Computed values

| Compound | Symmetry | Case | experiment | Method | Remark | Result |
|---|---|---|---|---|---|---|
| DyGaH4F2 | I4/mmm | - | - | B3PW91 | - | largest spin moment on one atom 4.910 μB |
| PuBi | Fm-3m | - | - | MS1 | - | net moment 2.53 μB per atom |
| tetragonal La$_4$O$_3$ | I4/mmm, #139 | - | - | GGA-PBEsol | - | energy of formation -2.52 eV per atom |
| rhombohedral In$_2$Ga$_5$PBi$_6$ | R3m, #160 | - | - | DFT-LDA | doubtful: it includes the strain energy of another functional's geometry | energy of formation 0.07 eV per atom |
| Ta3Ni4 | I4/mmm | -2% uniaxial strain along [100] | - | GGA-PBEsol | - | volume 13.5 Å³ per atom |
| monoclinic barium antimonate | C2/c, #15 | - | BaSb2O6 (P-31m): volume 15.59 Å³/atom (294 K, diffraction) | r2SCAN meta-GGA | - | volume 15.4 Å³ per atom |
| tetragonal WPt$_5$ | P4/mmm, #123 | - | - | GGA-PBEsol | doubtful: the average over energy may be far from the value at the Fermi level itself, and can even change the other way | density of states within about 0.2 eV of the Fermi level 1.196 states/eV per atom |
| orthorhombic MoPSb | Cmc2$_1$, #36 | -0.8% biaxial strain in the (100) plane | - | DFT-LDA | - | density of states within about 0.2 eV of the Fermi level 0.239 states/eV per atom |
| orthorhombic La$_2$NiSe$_4$ | Fmmm, #69 | - | - | DFT-LDA | doubtful: it includes the strain energy of another functional's geometry | energy of formation -1.40 eV per atom |
| monoclinic Hf$_3$Zr$_3$S$_2$Se$_{10}$ | Cm, #8 | - | - | r2SCAN+D3(BJ) | - | volume 24.9 Å³ per atom |
| In2B2As3Sb | Fmm2 | at 2 GPa | - | OFR2 | - | volume 20.9 Å³ per atom |
| PtCo5Al6 | Cmmm | - | - | HSE06 hybrid DFT | - | calculated band gap 0.00 eV |
| tetragonal Al$_3$Mo$_2$Cu | P4/mmm, #123 | +2% biaxial strain in the (001) plane | - | HSE06 hybrid DFT | - | calculated band gap 0.00 eV |
| Mg2CuGaSe4 | I-4 | at 2 GPa | - | GGA-PBEsol | - | volume 23.1 Å³ per atom |
| post-perovskite magnesium metagermanate | - | at 4 GPa | - | HSE06 hybrid DFT | - | longest distance from O to its first shell of neighbours 2.019 Å; change in volume -1.995 % |
| hexagonal LuGaO$_3$ | P6$_3$/mmc, #194 | - | LuGaO3 (phase not stated): density 8.8 g/cm³ | r2SCAN meta-GGA | - | density 8.093 g/cm³; mean distance to the nearest neighbour 1.989 Å; lattice constant a 3.442 Å; lattice constant c 11.71 Å; shortest distance from Ga to another atom 1.909 Å |
| rhombohedral LiScTi$_2$O$_6$ | R3, #146 | - | - | SevenNet-l3i5 (machine-learned potential) | without LO-TO splitting | top optical phonon 765 cm⁻¹ |
| monoclinic PbGe$_7$SeTe$_7$ | Cm, #8 | -3% uniaxial strain along [100] | - | r2SCAN meta-GGA | doubtful: the cell's symmetry or starting geometry may have kept it from a lower structure | mean electron mass 0.23 electron masses |
| hexagonal YbAu$_3$B$_2$ | P6/mmm, #191 | - | - | GGA-PBEsol | - | lowest optical phonon at the zone centre (negative if imaginary) -31.97 cm⁻¹ |
| trigonal K$_3$ErV$_2$O$_8$ | P$\bar{3}$m1, #164 | - | - | HSE06 hybrid DFT | - | largest spin moment on one atom 2.956 μB |
| Cr6InSi | Pm-3 | - | - | DFT-LDA | - | density of states within about 0.2 eV of the Fermi level 0.635 states/eV per atom |
| hexagonal CaMgGe | P$\bar{6}$2m, #189 | - | - | PET-OMat-S (machine-learned potential) | without LO-TO splitting | top optical phonon 264 cm⁻¹ |
| GdNiO2 | P4/mmm | - | - | HSE06 hybrid DFT | - | net moment 1.99 μB per atom |
| triclinic C$_{23}$H$_{12}$F$_3$NO$_6$S$_4$ | P$\bar{1}$, #2 | at 2 GPa | - | HSE06+D3(BJ) | doubtful: the cell isn't fully relaxed | calculated smallest direct gap 1.636 eV; hole mass (harmonic mean over directions) 3.884 m_e |
| trigonal AlGaN$_2$ | P3m1, #156 | -1.2% uniaxial strain along [11-20] | - | HSE06 hybrid DFT | - | calculated band gap 3.77 eV |
| monoclinic Mg$_2$Nb$_2$O$_7$ | C2/m, #12 | - | - | GGA-PBEsol | - | calculated band gap 3.37 eV |
| ReTiSe4 | Cmmm | - | - | DFT-LDA | - | density of states within about 0.2 eV of the Fermi level 0.888 states/eV per atom |
| tetragonal AgPt$_4$Zn$_3$ | I4/mmm, #139 | - | - | GGA-PBEsol | without LO-TO splitting | top optical phonon 221 cm⁻¹ |
| LiHg2GaTe4 | I-4 | - | - | MACE-MPA-0 (machine-learned potential) | - | volume 33.8 Å³ per atom |
| In4Te2SeS | R3m | - | - | HSE06+D3 | - | volume 32.2 Å³ per atom |
| trigonal TaTiPtAl$_3$ | P$\bar{3}$m1, #164 | P-3m1 order with 25% unlike pairs | - | GGA-PBEsol | - | density of states within about 0.4 eV of the Fermi level 0.673 states/eV per atom; energy relative to the P63mc order -9.601 meV/atom |
| tetragonal La$_2$Pd$_4$Al$_3$Si | P$\bar{4}$m2, #115 | - | - | PET-OMat-S (machine-learned potential) | - | energy of formation -0.87 eV per atom |